Simulation summary

## VS2 (space group P-3m1), two-dimensional crystal, 1-layer
LDA (VWN) results
average DOS within approximately ±0.2 eV of the Fermi level: 0.787 states/eV per atom

## BaZnPF (space group P4/nmm), (100) surface, 8.3 Å film
RPBE results
ionization potential (IP): 3.7 eV

## WGeSi (space group I4mm)
MACE-MPA-0 (machine-learned potential) results
Hill shear modulus: 149.7 GPa
isotropic Young's modulus in the Voigt–Reuss–Hill (VRH) scheme: 364.1 GPa
C11: 388.1 GPa
C12: 154.4 GPa
C13: 107.1 GPa
C33: 409.1 GPa

## Hf4CN3 (space group C2/m)
revTPSS results
calculated bandgap: 0.0 eV

## WTe2 (space group R3m), two-dimensional crystal, N = 4 layers
PBE0@PBE results
calculated bandgap: 2.0 eV
experiment: WTe2 (1T' monolayer, Pmn21): band gap 0.06 eV (monolayer, film, doped, ARPES)

## CsBiRe2O8 (space group P-3m1)
PBEsol results
V/N: 22 Å^3/atom

## ordered CuIn0.5Al0.5O2 (space group R-3m), mercury replacing indium, 1/4 substitution
PBEsol results
lattice parameter along the a axis: 3.070 Å
length of lattice vector c: 34.84 Å
average bond length at the dopant site (6 nearest neighbors): 2.264 Å
relative change in volume per atom: 0.770 %

## CdGeSe2 (space group R3m), two-dimensional crystal, 1-layer
r2SCAN results
remark: doubtful: it includes the strain energy of another functional's geometry
formation energy from the elements: -0.2 eV atom⁻¹

## InTe (space group I4/mcm), (101) facet, 5.4 Å thick layer
PBEsol results
E_vac − E_CBM: 4.1 eV

## ordered In0.5Ga0.5N, film with its surfaces parallel to the (11-20) planes, roughly 8 angstroms thick, using the ordered phase's crystallographic axes
PBEsol results
lattice parameter along the a axis: 5.493 Å
b lattice parameter: 5.804 Å
average distance from each atom to its closest neighbor: 1.956 Å
height difference Δz between the highest and lowest atoms: 7.068 Å

## Ba2CaPbGe4O12 (space group I4/mmm)
PBEsol results
formation energy from the elements: -2.1 eV atom⁻¹

## Mn2RuGe (space group Ama2), (100) facet, 6.1 Å thick layer
RPBE results
net magnetization: 1.4 μB per atom

## ordered In0.25Ga0.75Te (space group P3m1), chlorine replacing tellurium (site 2 of 4), 25% Cl substitution
PBE+D3(BJ) results
remark: doubtful: the moment doesn't fit the electron count, so bands are partly filled on this k-mesh
total magnetic moment per cell: 0.735 μ_B
maximum atom-resolved spin moment: 0.134 μ_B

## Si2GeC (space group P-4m2)
PBE results
remark: doubtful: it includes the strain energy of another functional's geometry
mixing enthalpy with respect to F-43m SiGe and F-43m SiC: 427.7 meV per atom

## ordered ZnIn0.5Al1.5O4 (space group P1), neutral aluminum vacancy (site 3 of 3), 28-atom simulation cell
PBEsol results
total magnetic moment per cell: 2.999 μ_B
maximum atom-resolved spin moment: 0.447 μ_B

## Ga2AlAsSb2 (space group Imm2), (100) surface, 8.6 Å film
SCAN results
ionization potential (IP): 4.9 eV

## Co3Pd (space group Pmmm), (110) facet, 4.1 Å thick layer
MEAM (force field) results
E_surf: 2.0 J m⁻²

## ordered Hf0.5Ti0.5VO4 (space group Pm)
PBE results
formation energy from the elements: -2.8 eV atom⁻¹

## ordered Cd0.5Hg0.25Zn0.25Te (space group P3m1), neutral mercury antisite on the cadmium site (site 2 of 2), 32-atom simulation cell
r2SCAN results
average outward displacement of the defect's nearest neighbors: 0.007 Å
largest atomic shift in the host crystal: 0.020 Å

## YGaAlN3 (space group Cm)
PBE results
V/N: 13 Å^3/atom

## Au2P3 (space group C2/m)
PBEsol results
formation energy from the elements: -0.1 eV atom⁻¹
experiment: formation enthalpy -96 kJ/mol, or -0.2 eV/atom

## ordered Ge0.9375Si0.0625 (space group Pm)
PBEsol results
lattice parameter along the a axis: 6.919 Å
b lattice parameter: 4.009 Å
length of lattice vector c: 13.12 Å

## bcc Fe (space group Im-3m)
PBE results
V/N: 11 Å^3/atom
experiment: volume 11.78 Å³/atom (298 K, diffraction)

## Pb6S5Se (space group C2/m), (100) surface, 18.9 Å film
PBEsol results
WF: 4.2 eV